Computed values

formula; space group; case; functional; remark; result; experimental value
chalcopyrite silver gallium diselenide; I-42d; +2.4% axial strain in the [110] direction; DFT (LDA); -; volume 24.0 Å³/atom; unstrained AgGaSe2 (I-42d): volume = 24.26 Å³/atom (diffraction)
AuSn2In; I4/mmm; on the lattice of AuAg2In; LDA (VWN); doubtful; mean Fermi velocity 14.01 10⁵ m/s; -